Computed values

At the r2SCAN level, Ni3HgGa2 in P4/mmm shows a ΔHf of -0.20 eV atom⁻¹.
At the SevenNet-l3i5 (machine-learned potential) level, BaAuSi in P-6m2 shows a ΔHf of -0.60 eV atom⁻¹.
At the r2SCAN level, zirconium orthogermanate in Cmmm shows a ΔHf of -2.71 eV atom⁻¹.
At the TM level, Zn2C in Fm-3m shows a ΔHf of 0.65 eV atom⁻¹.
According to PBEsol, Mg2LiY in P4/mmm (1:1 superlattice) has a ΔHf of -0.05 eV atom⁻¹.
At the PET-OMat-S (machine-learned potential) level, Sc3InSe3S3 in R3 (1:1 superlattice) shows a ΔHf of -1.42 eV atom⁻¹.
At the rev-vdW-DF2 level, MnPtSe2S2 in P21/m (2:2 superlattice) shows a ΔHf of -0.46 eV atom⁻¹.
According to r2SCAN, U2BiSbTe2 in P-4m2 (1:1 superlattice) has a ΔHf of -0.90 eV atom⁻¹.
According to PET-OMat-S (machine-learned potential), Pb2Mg2Sn2Te3Se3 in Pm (1:1 superlattice) has a ΔHf of -0.58 eV atom⁻¹.
At the PET-OMat-S (machine-learned potential) level, Cs5KSbAs in P-6m2 (1:1 superlattice) shows a ΔHf of -0.32 eV atom⁻¹.
At the HSE06 level, AuZn2 in Fm-3m (remark: doubtful: it includes the strain energy of another functional's geometry) shows a ΔHf of -0.12 eV atom⁻¹.
According to r2SCAN, Hf2ZrTiC2Si2 in P1 (2:2 superlattice) has a ΔHf of -0.84 eV atom⁻¹.
According to r2SCAN, CdHgSeS in R-3m (4:4 superlattice) has a ΔHf of -0.37 eV atom⁻¹.
At the N12 level, Hf2CoNi in P21/m (remark: doubtful: it includes the strain energy of another functional's geometry) shows a ΔHf of -0.50 eV atom⁻¹.
At the PBEsol level, CuHg2GaSe4 in I-42m shows a ΔHf of -0.33 eV atom⁻¹.
At the WC level, Ti6GeSb in C2/m (2:2 superlattice) shows a ΔHf of -0.43 eV atom⁻¹.
At the HSE06 level, HfTiCr4 in Pmma (2 + 2 superlattice) shows a ΔHf of 0.66 eV atom⁻¹.
At the PBEsol level, Hf2V4AsP in C2/m (2:2 superlattice) shows a ΔHf of -0.69 eV atom⁻¹.
According to HSE06, Cd2Mg4S2Te3Se in Cm has a ΔHf of -1.03 eV atom⁻¹.
At the LDA level, Ni2CuAuSn8 in P4/mmm (1 + 1 superlattice) (remark: doubtful: it includes the strain energy of another functional's geometry) shows a ΔHf of -0.14 eV atom⁻¹.
According to PBEsol, gamma-MoC in P-6m2 has a ΔHf of -0.23 eV atom⁻¹. Experiment gives it a formation enthalpy of -8.4 kJ/mol (simple hexagonal, 298 K).
At the PET-OMat-S (machine-learned potential) level, Ba2Au3Al4As in P-4m2 shows a ΔHf of -0.60 eV atom⁻¹.
At the r2SCAN level, MnCo2Ge in Fm-3m shows a ΔHf of -0.29 eV atom⁻¹. Experimentally, MnCo2Ge (Fm-3m) has a formation enthalpy of -127 kJ/mol (give or take 0.031, at 298 K, by direct synthesis calorimetry).
According to PET-OMat-S (machine-learned potential), ScSe2 in P4/nmm has a ΔHf of -1.27 eV atom⁻¹.